Calculated properties

ZrTiV2Mo4N8 (#12)
functional: DFT (PBEsol)
formation energy: -1.00 eV atom⁻¹

Sr3GaO (#221), neutral N interstitial defect (N(i)), 40-atom supercell
functional: HISS
electronic DOS in a window of about ±0.4 eV centered on the Fermi energy: 0.505 states/eV per atom

rock-salt SnSe (Fm-3m), (110) surface, 12.6 Å film
functional: DFT (PBEsol)
conduction band minimum below the vacuum level: 4.13 eV
observed: SnSe (orthorhombic (GeS-type, Pnma)): electron affinity 4.03 eV ((100) face, photoemission plus optical absorption)

Fe5Co2Pt2Ni (#99), (110) slab, thickness t = 7.6 Å
functional: HSE06 hybrid DFT
remark: doubtful: it includes the strain energy of another functional's geometry
surface formation energy: 2.17 J m-2

VNbO4 (#88), (001) slab, thickness t = 7.6 Å
functional: r²SCAN+D3(BJ)-ATM
conduction band minimum below the vacuum level: 4.71 eV

AgRh3NiPt4 (#42)
functional: HSE06 hybrid DFT
remark: doubtful
alloy formation enthalpy from the Fmm2 parent compounds AgRh3Pt5 and AgRh3Ni5: -95.28 meV per atom

TiSn4Se10, neutral Se vacancy defect (VSe) (site 1 of 5) in a sheet, 30-atom supercell, referenced to the pure elements
functional: PET-OMat-S (machine-learned potential)
formation energy: 0.84 eV

Mn2Co5Ni (#65), substitutional Zn impurity at the Mn site (ZnMn), sublattice concentration 1/8
functional: DFT (PBEsol)
remark: doubtful
electronic DOS in a window of about ±0.4 eV centered on the Fermi energy: 1.328 states/eV per atom
spin polarisation near the Fermi level: 45.11 %
total spin moment m_s of the cell: 0.712 μ_B
max. atomic spin moment m_s: 2.563 μ_B